Crystal	Symmetry	Case	Method	Result	experimental value
D022 TaAl₃	-	-	RPBE	calculated electronic band gap 0.0 eV	band gap 0 eV (metallic, no gap)
NaYAgIn	-	(110) film, ~8 Å thick, outermost In replaced by Tl	PBEsol	E_vac − EF 3.4 eV	-
Si	-	(111) face, H-terminated 6.3 Å slab	HSEsol	IP 5.3 eV	-
cubic ZnRh₂O₄	Fd3̄m	-	PBE	average volume per atom 11 Å^3/atom	volume 11.12 Å³/atom (diffraction)
GaAs	-	carbon-for-arsenic substitution (CAs), on 1 of 16 sublattice sites	PBEsol	calculated maximum gap around the Fermi energy 0.463 eV; calculated HOMO-LUMO gap 0.000 eV	undoped GaAs (cubic, F-43m): band gap 1.42 eV (direct)
Sn2GeSi	P3m1	neutral Sn vacancy (next to 4 Sn), 32-atom cell	r²SCAN	DOS within ~0.4 eV of EF 0.235 states/eV per atom	-
tetragonal TiO₂	P4₂/nmc	-	PBEsol	mean high-frequency relative permittivity 8.088; long-wavelength index of refraction (isotropic average) 2.844; Δn (ne − no) -0.447	TiO2 (phase not stated): refractive index 2.7 (in the visible); TiO2 (rutile, P42/mnm): electronic permittivity 7.37 (weighted mean over directions), size of the birefringence 0.287 (visible)
tetragonal Mg₄ZnO₅	I4/m	(110) face, film thickness 4.7 Å	PBEsol	CBM depth below vacuum 2.8 eV	-
half-Heusler ScAuSn	-	-	SevenNet-l3i5 (machine-learned potential)	E_form -0.8 eV atom⁻¹	-
monoclinic Mg₂Br₃Cl	Cm	-	PBE+D3(BJ)	G_VRH 11.56 GPa; Young's modulus (Voigt–Reuss–Hill average) 29.18 GPa; maximum phonon frequency at Γ (simulation cell) 316.4 cm-1; E_mix (ref. MgBr₂ and MgCl₂, both P3̄m1) 5.784 meV per atom; Poisson's ratio (Voigt–Reuss–Hill average) 0.262	-
NiAuSn8	C222	(010) surface, 11.6 Å film	SevenNet-0 (machine-learned potential)	surface energy per unit area 0.2 J m⁻²	-
ZnTe	F-43m	-	LDA	average volume per atom 27 Å^3/atom	volume 28.22 Å³/atom (diffraction)